DFT results

| crystal | symmetry | case | theory | remark | result | experiment |
|---|---|---|---|---|---|---|
| In$_{24}$Sc$_{7}$SbS$_{48}$ | No. 146 | - | r2SCANh | - | average volume per atom 22.0 Å³/atom | - |
| Sn$_{15}$ZnFe$_{48}$ | No. 42 | - | DFT-r2SCAN | - | E$_{f}$ 0.06 eV/atom | - |
| CrIn$_{2}$Te$_{4}$ | No. 164 | - | optB86b-vdW | - | average volume per atom 32.7 Å³/atom | - |
| chromium monouranate (CrUO$_{4}$) | No. 60 | - | r2SCAN+U | - | average volume per atom 12.2 Å³/atom | volume 12.09 Å³/atom (diffraction) |
| rock-salt InP | Fm-3m | interstitial O | DFT-r2SCAN | - | V(host + one O atom) − V(host) 13.6 Å³; total magnetic moment of the cell with one extra O atom relative to the pristine cell 0.00 μ_B | - |
| Ge3Si13 | P1 | - | DFT-r2SCAN | - | compression modulus 92 GPa | - |
| Bi$_{4}$As$_{2}$Se$_{3}$ | No. 164 | (0001) face | r2SCAN+rVV10 | - | E$_{vac}$ − E$_{VBM}$ 5.87 eV | - |
| ordered InSb$_{0.125}$As$_{0.875}$ | No. 216 | P interstitial | a hydrogen-like model (on r2SCAN+rVV10's band mass) | a hydrogen-like estimate | donor level below the CBM 0.00 eV; ionisation energy of the defect's deepest level with respect to the closer band edge 0.00 eV | - |